Simulation summary

Formula & Space group & Method & Computed energy band gap [eV] & measured \\
\hline
ZnGeP2 & Aem2 & r2SCAN meta-GGA & 0.39 & ZnGeP2 (I-42d): band gap 2.0 eV (single crystal, absorption edge and electroreflectance) \\